{"compound": "Al2SbAs", "space_group": "No. 115", "method": "r2SCAN+rVV10", "ΔE_f [eV/atom]": -0.39}
{"compound": "LaGaO3", "space_group": "Pm-3m", "method": "r2SCAN meta-GGA", "ΔE_f [eV/atom]": -2.93}
{"compound": "Ca2InPN4", "space_group": "I-4", "method": "r2SCAN meta-GGA", "ΔE_f [eV/atom]": -0.90}
{"compound": "LiZnI3", "space_group": "Cmc21", "method": "HSE06+D3", "ΔE_f [eV/atom]": -0.95}
{"compound": "LuPO4", "space_group": "No. 88", "method": "HSE06 hybrid DFT", "ΔE_f [eV/atom]": -3.05, "measured": "LuPO4 (I41/amd): formation enthalpy -1956 kJ/mol (powder, 298.15 K, oxide-melt solution calorimetry)"}
{"compound": "Sc3SbSe2", "space_group": "P-3m1", "method": "r2SCAN+rVV10", "ΔE_f [eV/atom]": -1.59}
{"compound": "ScHf15N8", "space_group": "No. 44", "method": "r2SCAN meta-GGA", "ΔE_f [eV/atom]": -1.35}
{"compound": "AgHg2GaTe4", "space_group": "No. 121", "method": "HSE06 hybrid DFT", "ΔE_f [eV/atom]": -0.34}
{"compound": "La4Te3S", "space_group": "No. 166", "method": "r2SCAN meta-GGA", "ΔE_f [eV/atom]": -1.97}
{"compound": "Na2BaSnS4", "space_group": "No. 121", "method": "HSE06 hybrid DFT", "ΔE_f [eV/atom]": -1.31}
{"compound": "Mg3Pt4Ga", "space_group": "No. 139", "method": "r2SCAN meta-GGA", "ΔE_f [eV/atom]": -0.88}
{"compound": "NbOsGe", "space_group": "No. 216", "method": "r2SCAN meta-GGA", "ΔE_f [eV/atom]": -0.19}
{"compound": "Mg2Pd2Ga", "space_group": "No. 71", "method": "r2SCAN meta-GGA", "ΔE_f [eV/atom]": -0.62}
{"compound": "ZnAlAsS", "space_group": "R3m", "method": "r2SCAN meta-GGA", "ΔE_f [eV/atom]": -0.80}
{"compound": "Ba3Zr2S7", "space_group": "No. 139", "method": "r2SCAN+rVV10", "ΔE_f [eV/atom]": -2.21}
{"compound": "GaSbO4", "space_group": "No. 65", "method": "DFT (PBEsol)", "ΔE_f [eV/atom]": -1.66}